LaAu4Zn3 (P4/mmm) was studied in r²SCAN, where its density ρ equals 11.70 g/cm^3, its average nearest-neighbor distance ⟨d_NN⟩ equals 2.651 Å, its lattice constant a equals 4.536 Å, its length of lattice vector c equals 7.745 Å and its Zn-site bond distance averaged over the first neighbor shell equals 2.608 Å.

Co3Cu3Sn2 (Pmmm) was studied in GGA-PBEsol, where its density ρ equals 9.761 g/cm^3, its average nearest-neighbor distance ⟨d_NN⟩ equals 2.607 Å, its lattice constant a equals 3.763 Å, its b-axis lattice constant equals 3.779 Å, its length of lattice vector c equals 7.235 Å and its avg. NN distance at the Co site (12 neighbors) equals 2.629 Å.

Within r²SCAN, InGa3BBi5 (R3m) is found to have a density ρ of 7.381 g/cm^3, an average nearest-neighbor distance ⟨d_NN⟩ of 2.663 Å, a lattice constant a of 4.426 Å, a length of lattice vector c of 54.89 Å and a Bi-site bond distance averaged over the first neighbor shell of 2.726 Å.

Sr2N (R-3m) was studied in r²SCAN+D3(BJ), where its density ρ equals 3.597 g/cm^3, its average nearest-neighbor distance ⟨d_NN⟩ equals 2.590 Å, its lattice constant a equals 3.815 Å, its length of lattice vector c equals 20.80 Å and its avg. NN distance at the Sr site (3 neighbors) equals 2.590 Å. Experiment gives it a density of 3.547 g/cm³ (X-ray) and a = 3.85 Å.

InGaNAs (Cm) was studied in r²SCAN, where its density ρ equals 6.037 g/cm^3, its average nearest-neighbor distance ⟨d_NN⟩ equals 2.166 Å, its lattice constant a equals 12.37 Å, its b-axis lattice constant equals 3.750 Å, its length of lattice vector c equals 6.585 Å and its angle between the a and c axes of the conventional cell equals 99.98 °.

CrAg3 (Pm-3m) was studied in r²SCAN, where its density ρ equals 9.062 g/cm^3, its average nearest-neighbor distance ⟨d_NN⟩ equals 2.898 Å, its lattice constant a equals 4.098 Å and its avg. NN distance at the Cr site (12 neighbors) equals 2.898 Å.

Sr2MnNbO6 (Fm-3m) was studied in r²SCAN, where its density ρ equals 5.574 g/cm^3, its average nearest-neighbor distance ⟨d_NN⟩ equals 2.143 Å, its lattice constant a equals 7.934 Å and its avg. NN distance at the Mn site (6 neighbors) equals 1.991 Å.

ZnSnSe (P3m1) was studied in r²SCAN, where its density ρ equals 6.480 g/cm^3, its average nearest-neighbor distance ⟨d_NN⟩ equals 2.699 Å, its lattice constant a equals 3.857 Å, its length of lattice vector c equals 5.233 Å and its avg. NN distance at the Sn site (6 neighbors) equals 2.957 Å.

NiLu2S4 (Fd-3m) was studied in GGA-PBEsol (remark: not the ground state), where its density ρ equals 6.121 g/cm^3, its average nearest-neighbor distance ⟨d_NN⟩ equals 2.366 Å, its lattice constant a equals 10.52 Å and its avg. NN distance at the Lu site (6 neighbors) equals 2.644 Å.

Within HSE, Ba2MnZnO2SeS (P3m1) is found to have a density ρ of 4.887 g/cm^3, an average nearest-neighbor distance ⟨d_NN⟩ of 2.231 Å, a lattice constant a of 4.157 Å, a length of lattice vector c of 24.43 Å and an avg. NN distance at the Ba site (3 neighbors) of 2.540 Å.

Within r²SCAN, La2RhPt3Sn4 (P-4m2) is found to have a density ρ of 10.62 g/cm^3, an average nearest-neighbor distance ⟨d_NN⟩ of 2.814 Å, a lattice constant a of 4.572 Å, a length of lattice vector c of 10.77 Å and a Sn-site bond distance averaged over the first neighbor shell of 2.666 Å.

Within r²SCAN, GaAl2B2Sb5 (R3m) is found to have a density ρ of 5.054 g/cm^3, an average nearest-neighbor distance ⟨d_NN⟩ of 2.453 Å, a lattice constant a of 4.106 Å, a length of lattice vector c of 50.92 Å and a Sb-site bond distance averaged over the first neighbor shell of 2.521 Å.